First-principles data

optB86b-vdW gives ErVO4 (space group I41/amd) an E_f of -3.22 eV atom⁻¹. HSEsol predicts that Y3Fe5O12 garnet has an E_f of -2.59 eV atom⁻¹. Experiment gives Y3Fe5O12 (Ia-3d) a formation enthalpy of -2.58 eV/atom (cubic garnet, powder, 298 K, oxide melt drop solution calorimetry). vdW-DF2 gives K2ZnSn2Se6 (space group P4/ncc, no. 130) an E_f of -0.74 eV atom⁻¹. r²SCAN+rVV10 gives half-Heusler YPtSb an E_f of -1.34 eV atom⁻¹. HSE06+D3 predicts that CoP3 (space group Im-3) has an E_f of -0.57 eV atom⁻¹. In the lab, CoP3 (Im-3) shows a formation enthalpy of -204.7 kJ/mol (298 K, relative to white phosphorus). LAK predicts that 2H-MoSe2 has an E_f of -0.67 eV atom⁻¹. As measured, it has a formation enthalpy of -234.2 kJ/mol (powder, 298.15 K, fluorine-combustion calorimetry). PBE0 gives CaMgSi (space group Pnma, no. 62) an E_f of -0.48 eV atom⁻¹. r²SCAN predicts that chalcopyrite CdGeP2 (space group I-42d) has an E_f of -0.17 eV atom⁻¹. Experimentally, it has a formation enthalpy of -97.2 kJ/mol. BLYP gives scheelite-type LiGdF4 an E_f of -3.86 eV atom⁻¹. HSE06 gives CdP4 (space group P21/c, no. 14) an E_f of -0.13 eV atom⁻¹. PBE+D3 gives hexagonal CrH (space group P63/mmc) an E_f of -0.08 eV atom⁻¹. Experimentally, it has a formation enthalpy of -6 kJ/mol (298 to 423 K). PBEsol predicts that YNiAl2 (space group Cmcm, no. 63) has an E_f of -0.66 eV atom⁻¹.